| compound | symmetry | case | method | remark | result | measured |
|---|---|---|---|---|---|---|
| HCOO* dissociation to CO<sub>2</sub>* + H* at the (111) surface of rhodium | - | - | harmonic transition-state theory on optB88-vdW//rev-vdW-DF2 | the same calculation in rev-vdW-DF2 missed its lab check on barriers | log10 of the rate constant of the forward reaction in s⁻¹ at 200 °C 3.9; log10 of the rate constant of the forward reaction in s⁻¹ at 300 °C 5.5; log10 of the rate constant of the forward reaction in s⁻¹ at 400 °C 6.7; common logarithm of the rate constant of the back reaction in s⁻¹ per site, at 300 °C and unit coverages 3.8 | - |
| gaseous ScO(OH)⁺ | - | doublet, cation of: hydroxooxoscandium | ωB97X-D3(BJ) | - | Hirshfeld partial charge on scandium 1.30 e; Hirshfeld charge of the lone O atom attached to the central Sc atom -0.19 e; q<sub>Hirshfeld</sub>(OH) -0.11 e; Sc Hirshfeld spin population 0.03; Hirshfeld spin on the terminal O bound directly to the central Sc 0.94; Hirshfeld ρ<sub>s</sub>(OH ligand) 0.03 | - |
| bare Mo(110) | - | tetrakis(dimethylamido)molybdenum adsorbed on a full inhibitor layer of butanethiol (bound by BuSH → C4H9S* + ½ H2; 5.9 per nm²), 1.54 nm² cell | r2SCAN+rVV10 | - | closest H···H contact between the adsorbed molecule and the inhibitor layer 2.14 angstrom; z(Mo, precursor) − z(top heavy atom, undisturbed layer) 4.3 angstrom; sum of the Bader net atomic charges over the adsorbed molecule 0.03 e | - |
| amorphous SiO<sub>2</sub> surface model (OH coverage = 4.1 nm⁻²) | - | band of the Si-O stretch of OH bonded to Si (mixed with the bend of OH bonded to Si; motion of the slab's own bonds; one mode per cell) at the reacting site after the step O-H* + SiH2I2 → O-SiH2I* + HI, slab model with a cell area of 1.5 nm² | DFT (PBEsol) | not checked against measurements; one small patch, and a learned potential made the glass; the product may have lower forms; rough, from few k-points | I<sub>IR</sub> per cell (in-plane, x + y) 300 km/mol | - |
| t-ZrO<sub>2</sub>:B (P42/nmc) with 12.5% B on the cation sublattice and 3.12% charge-compensating V_O on the O sublattice | - | fully relaxed, single Zr<sub>28</sub>B<sub>4</sub>O<sub>62</sub> SQS | HSE06 on r2SCAN+rVV10 geometries | not checked against measurements; the tetragonal cell is distorted, and is tetragonal only on average | calculated band gap (counting any defect levels) 5.18 eV | - |
| ZnGaInO<sub>4</sub> | P2/m | F interstitial defect paired with a F interstitial defect, Ga and Zn ordered in rows, charge -1, spin 1/2, about Cs symmetry, nucleus: O with 2 Zn at 1.91 to 2.04 Å and 2 Ga at 1.93 to 2.05 Å, 2.44 Å from the atom with the most spin, mean of 2 alike | r2SCAN on HSE06 geometries | this charge is never the stable one | eQV_zz/h at the ¹⁷O nucleus -1.64 MHz; net spin within the atom's Voronoi cell 0.065 electrons | - |
| isolated neutral Li–I atom pair | - | classical trajectories on the repulsive branch of the lowest potential curve found, at the stated c.m. energy | scalar-relativistic Hartree-Fock | not checked against measurements | momentum-transfer cross section at 100 eV 2.39 Å²; momentum-transfer cross section at 300 eV 1.24 Å²; momentum-transfer cross section at 1000 eV 0.515 Å²; momentum-transfer cross section at 3000 eV 0.203 Å² | - |
| layered hexagonal (held flat) AlN with Mg on 8.33% of the cation sites and Zr on 8.33% of the cation sites | - | stress-free, one quasi-random Al40Mg4Zr4N48 cell | r2SCAN+rVV10 | - | ECN(N) 4.5; mean bond distance of N to its bonded neighbours 1.971 angstrom | - |
| TiH(N(CH3)2)2Cl adsorbed on Al-terminated Al3Ti(110) | - | - | rev-vdW-DF2 | - | shortest Ti_ads–Ti_surf distance 2.75 angstrom; shortest Ti–Al bond length between adsorbate and surface 2.85 angstrom; shortest N–Al bond length between adsorbate and surface 2.00 angstrom; shortest Cl–Al bond length between adsorbate and surface 2.44 angstrom; shortest H–Al bond length between adsorbate and surface 1.74 angstrom; r<sub>max</sub>(Ti–N), adsorbate-internal bonds 2.19 angstrom | - |
| rock salt-type AlN:Zn,Si (12.5% Zn, 12.5% Si, relative to all cations) | - | fully relaxed, single Al<sub>36</sub>Zn<sub>6</sub>Si<sub>6</sub>N<sub>48</sub> SQS | r2SCAN+rVV10 | not checked against measurements | cell parameter a 4.051 angstrom | - |
| Ru<sub>2</sub>Lu<sub>3</sub>Ge<sub>3</sub> | Cmcm | axes labelled in order of increasing length, a to c | r2SCAN meta-GGA | - | unit-cell edge length a 4.202 angstrom; cell length b 10.576 angstrom; unit cell dimension c 13.638 angstrom | a = 4.205, b = 10.561, c = 13.639 Å (single crystal, single-crystal X-ray diffraction, on the paper's own axes) |
| amorphous indium gallium oxide with an atomic In:Ga ratio of 1:2 | - | O vacancy (charge +1; the missing O was bonded to 1 In and 3 Ga; nearest metals Ga at 1.8 Å, Ga at 1.8 Å, Ga at 2.3 Å, In at 2.8 Å and Ga at 3.1 Å) | r2SCAN meta-GGA | not checked against measurements; a learned potential made the glass; this form is never the stable one in HSE06 | overall ESR hyperfine broadening from In, Ga and H nuclei (standard deviation σ) 87.3 mT; residual In, Ga and H hyperfine-induced ESR width without the dominant nucleus (SD of the full spectrum about its centre) 20.3 mT; PR_spin (fraction of cell, ≈180 atoms) 0.036 | - |
| amorphous In-Ga oxide (In:Ga = 1:1) | - | In atom (neighbours O at 2.11, 2.19, 2.21, 2.24, 2.28, 2.50 and 2.53 Å; nearest metal In at 3.10 Å; 5.0 Å from the defect) at an O vacancy holding two H (charge +1; as H2; the missing O was bonded to 1 In and 2 Ga; nearest metals Ga at 1.8 Å, In at 2.1 Å, Ga at 3.0 Å, Ga at 3.0 Å and Ga at 3.2 Å) | HSE06 on r2SCAN geometries | a learned potential made the glass; it may ionize in a larger cell; this form is never the stable one in HSE06 | N<sub>s</sub>↑ − N<sub>s</sub>↓ in the atom's PAW sphere 0.006 electrons; p contribution to the atom's net spin in its projector augmented-wave (PAW) sphere 0.002 electrons; atomic d spin population ρ<sub>d</sub> within the PAW radius 0.000 electrons | - |
| zinc-blende Si<sub>0.5</sub>Ge<sub>0.5</sub> | - | Hg substituting for Si, atomically ordered alloy, net magnetization 3 μB/cell (q = +1), 2 μB/cell (q = 0) | HISS | the spin is unsure; such barriers missed their lab check, and real ones can be far lower | Marcus barrier for electron capture in charge state +1 1.97 eV; hole capture barrier from Marcus theory (initial charge state 0) 0.00 eV | - |
| gas-phase reaction BF2Cl → BF2 + Cl | - | - | PBE0-D3(BJ) | - | length of the B-Cl bond to the dissociating ligand before dissociation 1.740 angstrom; sum of Wiberg-Mayer bond orders to the leaving ligand 1.20; relaxed bond force constant k<sub>relaxed</sub> for the bond that dissociates 381 N/m; QTAIM charge of the leaving ligand in the reactant -0.70 e; electronic dissociation energy to unrelaxed fragments 512 kJ/mol | - |
| wurtzite GaN with Be on 16.7% of the cation sites and Ti on 16.7% of the cation sites | - | stress-free, one quasi-random Ga32Be8Ti8N48 cell | r2SCAN+rVV10 | the same calculation in HSE06 missed its lab check | calculated band gap (counting any defect levels) 1.97 eV | - |
| BF<sub>3</sub> on clean Cu(111) | - | molecularly adsorbed at 1.14 per nm² | r2SCAN+rVV10 | this method missed its lab check | adsorption energy E<sub>ads</sub> (negative = exothermic) -0.28 eV | - |
| Re_i in amorphous WN | - | starting positions at the largest voids, after relaxation, mean over sites | r2SCAN meta-GGA | this method missed its lab check; a learned potential made the glass; the glass settled further at some sites; some hops don't start from their lowest state; single hops understate the barrier to diffusion | energy barrier of the most facile single hop 1.75 eV; insertion energy at the transition state of the easiest hop, with respect to bulk Re 2.68 eV | - |
| monoclinic HfO<sub>2</sub> | P2<sub>1</sub>/c | Cr substituting for Hf, charge -2, spin 2, about C1 symmetry, nucleus: O with 2 Hf at 1.95 to 1.96 Å, 2.61 Å from the atom with the most spin | PBEsol on HSE06 geometries | - | isotropic hyperfine interaction with the oxygen-17 nucleus -5.42 MHz; ¹⁷O anisotropic hfi parameter (A∥ − a)/2 -0.99 MHz; eQV_zz/h at the ¹⁷O nucleus 0.81 MHz; net spin within the atom's Voronoi cell 0.030 electrons | - |
| Sn<sub>3</sub>Au<sub>3</sub>K | Pmmn | structure optimized with r2SCAN, axes chosen so that c > b > a | PBEsol + Boltzmann transport with a constant relaxation time | the same calculation in r2SCAN missed its lab check on Hall coefficients for a constant mean free path | normal Hall coefficient at 295 K (low field along a, negative for n-type conduction) 2.37 ×10⁻¹⁰ m³/C; 295 K ordinary Hall coeff. (low field, B along b, − for electrons, + for holes) -1.81 ×10⁻¹⁰ m³/C; R<sub>H</sub> (ordinary, B → 0, B ∥ c, T = 295 K, negative if electron-like) -2.63 ×10⁻¹⁰ m³/C; direction-averaged ordinary low-field Hall coefficient R<sub>H</sub> at 295 K (negative for electrons) -0.693 ×10⁻¹⁰ m³/C | - |
| second transition state in the aqueous oxidation of the Si-H bond of SiHF2-H by H2O2 | - | 3 further explicit waters, etchant at 1 mol/L, multistep oxidation; at this point: Si-O forms, H-O forms, Si-H breaks, O-O breaks and H transfer | B3LYP-D4/C-PCM | - | Si(central)–H(leaving) bond length 1.560 angstrom; unsigned wavenumber of the imaginary mode 555 cm-1; forming Si–O bond distance 2.876 angstrom; entering group–reaction centre–leaving group angle 97 degrees | - |
| β-Si<sub>3</sub>N<sub>4</sub> | P6<sub>3</sub>/m | Ta substituting for Si, μ<sub>tot</sub>(q = 0) = 1 μB, μ<sub>tot</sub>(q = -1) = 0 μB | HSE06 + one-dimensional multiphonon theory | the spin is unsure; a lower electronic state was found; depends on where the coupling is taken; such values missed their lab check badly, and real capture can be far faster | direct multiphonon electron capture cross-section at room temperature, charge state 0 1e-14 cm²; direct multiphonon electron capture cross-section at 150 K, charge state 0 1.1e-14 cm²; direct multiphonon electron capture cross-section at 450 K, charge state 0 1.1e-14 cm²; direct multiphonon rate coefficient for electron capture at room temperature into the defect with initial charge q = 0 1.4e-07 cm³/s; E<sub>σ</sub> for electron capture near 300 K, initial charge state q = 0 0.00 eV | - |
| reaction Ru(chd)(CO)3* → Ru(chd)(CO)2* + CO* on Ru(0001) precovered with 5.0 O per nm² | - | 1.59 nm² cell, chd: 1,3-cyclohexadiene | RPBE//rev-vdW-DF2 | - | intrinsic activation energy of the surface step, from the adsorbed reactant 0.06 eV; transition-state energy referenced to the vapor-phase reactant -0.22 eV; E<sub>TS</sub>(covered) − E<sub>TS</sub>(clean), both relative to the gas phase 0.84 eV | - |
| gaseous Ge(NCO)4 | - | name: tetrakis(isocyanato)germane | ωB97M-V without VV10//ωB97X-D3(BJ) | not checked against measurements | electronic contribution to the mean static polarizability 16.0 Å3 | - |